First-principles data

rhombohedral AlAs4In4Sb (space group R3m) | PET-MAD-S 1.6+D3(BJ) (machine-learned potential) | elastic stiffness c44 21.02 GPa | ν (Hill average) 0.312 | empirical-model Hv 3.645 GPa | longitudinal sound velocity vl (polycrystalline) 4.061 km s⁻¹ | vt (polycrystal) 2.124 km s⁻¹ | θD from elastic constants 232.5 K
kesterite-type Cu2GeTe4Zn | HSE06 | calculated energy band gap 0.6 eV
Ta2MoWC2 (space group P3m1) | MACE-MPA-0 (machine-learned potential) | elastic stiffness c44 75.06 GPa | ν (Hill average) 0.327 | longitudinal sound velocity vl (polycrystalline) 5.417 km s⁻¹ | vt (polycrystal) 2.749 km s⁻¹ | θD from elastic constants 387.9 K
metacinnabar (HgS) | r2SCAN (remark: without LO-TO splitting) | highest-frequency Γ mode without LO–TO splitting 158 cm-1; vs experiment: HgS (F-43m): highest zone-centre phonon 177 cm⁻¹ (film, optical spectra)